Simulation summary

Calculations on the sodium silver sulfide Na3AgS2 in Ibam (+1% biaxial strain in the (001) plane) with PBEsol yield an electron band mass of 0.37 mₑ.

Calculations on cubic barium titanium oxide with PBEsol (remark: without LO-TO splitting) yield an ω_max(Γ) of 466 cm-1. Experimentally, BaTiO3 (P4mm) has a highest zone-centre phonon of 515 cm⁻¹ (single crystal, Raman).